Computed values

ordered LaNiGe0.5Si0.5 (P-6m2) / LDA / mean atomic volume: 19.8 Å3/atom
Cd2AsI (I-42d), at 3 GPa / LDA / mean atomic volume: 29.7 Å3/atom
Ba2SrBi2 (P-3m1) / PET-OMat-S+D3(BJ) (machine-learned potential) / mean atomic volume: 44.1 Å3/atom
zircon-type lutetium orthophosphate (I4_1/amd) / PBEsol / mean atomic volume: 11.4 Å3/atom; vs lab value: volume = 11.44 Å³/atom (298 K, diffraction)